Calculated properties

crystal  space group  system  functional  remark  result  experimental value
PdIn2F5  P4/mmm  +2% biaxial strain in the (001) plane  LDA  -  D(E) averaged from about 0.2 eV below to about 0.2 eV above E$_{F}$ 0.070 states/eV per atom  -
TiMo$_{2}$S$_{6}$  No. 8  +2% biaxial strain in the (100) plane  LDA  -  D(E) averaged from about 0.2 eV below to about 0.2 eV above E$_{F}$ 0.375 states/eV per atom  -
In$_{3}$Se  No. 139  -  HSEsol  -  D(E) averaged from about 0.2 eV below to about 0.2 eV above E$_{F}$ 0.318 states/eV per atom; energy per atom referenced to the Imm2 structure 91.03 meV/atom  -
Zr2HgAl  P4/mmm  -  rSCAN  -  D(E) averaged from about 0.2 eV below to about 0.2 eV above E$_{F}$ 0.697 states/eV per atom; average Fermi velocity 4.211 10⁵ m/s  -
LuIn$_{2}$  No. 191  -  PBEsol  -  D(E) averaged from about 0.2 eV below to about 0.2 eV above E$_{F}$ 0.389 states/eV per atom; average Fermi velocity 6.544 10⁵ m/s  -
Nb$_{2}$CSe$_{2}$  No. 166  -  rev-vdW-DF2  doubtful: the average over energy may be far from the value at the Fermi level itself, and can even change the other way  D(E) averaged from about 0.2 eV below to about 0.2 eV above E$_{F}$ 0.225 states/eV per atom  -
fct FePt  -  at 4 GPa  HSE03  -  D(E) averaged from about 0.2 eV below to about 0.2 eV above E$_{F}$ 0.392 states/eV per atom; spin polarization around the Fermi energy -45.96 %; largest on-site spin moment 3.347 Bohr magnetons  FePt (P4/mmm): ordered moment = 2.8 μB (for Fe, by neutron diffraction, on a bulk sample)
Nb3Pd2  I4/mmm  -  HSE06  -  D(E) averaged from about 0.2 eV below to about 0.2 eV above E$_{F}$ 0.620 states/eV per atom  -
MgIrNiGa  No. 216  -  r²SCAN  -  D(E) averaged from about 0.2 eV below to about 0.2 eV above E$_{F}$ 0.426 states/eV per atom; average Fermi velocity 5.112 10⁵ m/s; polycrystalline shear modulus in the Voigt-Reuss-Hill approximation 50.15 GPa; modulus of elasticity (Hill average) 137.0 GPa; elastic modulus C$_{11}$ 193.1 GPa; elastic modulus C$_{12}$ 159.4 GPa  -
Fe$_{6}$Co$_{2}$MnNi  No. 99  -  PBEsol+SOC  -  D(E) averaged from about 0.2 eV below to about 0.2 eV above E$_{F}$ 1.023 states/eV per atom; largest on-site spin moment 2.695 Bohr magnetons; max. abs. orbital moment on a single atom 0.067 Bohr magnetons  -
D019 MoIr$_{3}$  -  -1.5% biaxial strain in the (0001) plane  PBEsol  doubtful: the average over energy may be far from the value at the Fermi level itself, and can even change the other way  D(E) averaged from about 0.2 eV below to about 0.2 eV above E$_{F}$ 0.568 states/eV per atom  -
In2Cu2BiSb  P-4m2  at 1 GPa  PBEsol  doubtful: the k-mesh, or the interpolation on it, may be too coarse  D(E) averaged from about 0.2 eV below to about 0.2 eV above E$_{F}$ 0.500 states/eV per atom  -
ZrAgZn$_{2}$  No. 225  -  PBEsol  -  D(E) averaged from about 0.2 eV below to about 0.2 eV above E$_{F}$ 0.453 states/eV per atom; average Fermi velocity 5.064 10⁵ m/s; polycrystalline shear modulus in the Voigt-Reuss-Hill approximation 45.72 GPa; modulus of elasticity (Hill average) 121.7 GPa; elastic modulus C$_{11}$ 158.2 GPa; elastic modulus C$_{12}$ 100.6 GPa  -
TiC  P63/mmc  at 8 GPa  HSE06  -  D(E) averaged from about 0.2 eV below to about 0.2 eV above E$_{F}$ 0.166 states/eV per atom; average Fermi velocity 6.117 10⁵ m/s  -
Hf$_{3}$TiRu$_{2}$  No. 38  -  rMS-RPBEl  -  D(E) averaged from about 0.2 eV below to about 0.2 eV above E$_{F}$ 0.945 states/eV per atom  -
CeRu₂Si₂  I4/mmm  -  PBEsol  -  D(E) averaged from about 0.2 eV below to about 0.2 eV above E$_{F}$ 1.167 states/eV per atom; spin polarization around the Fermi energy 22.41 %; largest on-site spin moment 0.227 Bohr magnetons  -
YSi$_{2}$  No. 12  -  HSE06  -  D(E) averaged from about 0.2 eV below to about 0.2 eV above E$_{F}$ 0.143 states/eV per atom; polycrystalline shear modulus in the Voigt-Reuss-Hill approximation 62.13 GPa; modulus of elasticity (Hill average) 153.0 GPa; energy per atom referenced to the I41/amd structure -39.43 meV/atom; Voigt-Reuss-Hill Poisson ratio ν$_{VRH}$ 0.231; v$_{L}$ (polycrystal) 6.584 km/s  -
MnIrO$_{4}$  No. 10  -1% biaxial strain in the (100) plane  r²SCAN  doubtful  D(E) averaged from about 0.2 eV below to about 0.2 eV above E$_{F}$ 0.349 states/eV per atom; spin polarization around the Fermi energy 77.12 %; largest on-site spin moment 2.798 Bohr magnetons  -
LiIr2AgO6  R3  +2% uniaxial strain along [11-20], other dimensions held  BEEF-vdW  -  D(E) averaged from about 0.2 eV below to about 0.2 eV above E$_{F}$ 0.681 states/eV per atom  -
La$_{4}$Al$_{2}$O  No. 139  +1.2% shear strain between [110] and [001]  r²SCAN  -  D(E) averaged from about 0.2 eV below to about 0.2 eV above E$_{F}$ 0.689 states/eV per atom; strain energy per atom 0.180 meV/atom; shear stress 0.164 GPa  -
CrNi$_{6}$Bi  No. 123  -  PBEsol  -  D(E) averaged from about 0.2 eV below to about 0.2 eV above E$_{F}$ 1.040 states/eV per atom; spin polarization around the Fermi energy 50.17 %; largest on-site spin moment 1.891 Bohr magnetons  -
PdSnS4  P2/m  -  rev-vdW-DF2  -  D(E) averaged from about 0.2 eV below to about 0.2 eV above E$_{F}$ 0.072 states/eV per atom  -
NiAs-type AlAs  No. 194  -1% uniaxial strain along [0001]  TPSS  -  D(E) averaged from about 0.2 eV below to about 0.2 eV above E$_{F}$ 0.185 states/eV per atom; average Fermi velocity 6.801 10⁵ m/s; strain energy per atom 0.562 meV/atom; axial stress under uniaxial loading (tensile positive) -0.894 GPa  -
WNi$_{3}$  No. 194  +3.6% biaxial strain in the (11-20) plane  PBEsol  -  D(E) averaged from about 0.2 eV below to about 0.2 eV above E$_{F}$ 0.894 states/eV per atom; strain energy per atom 40.25 meV/atom; mean in-plane stress σ$_{∥}$ (positive = tensile) 15.32 GPa  -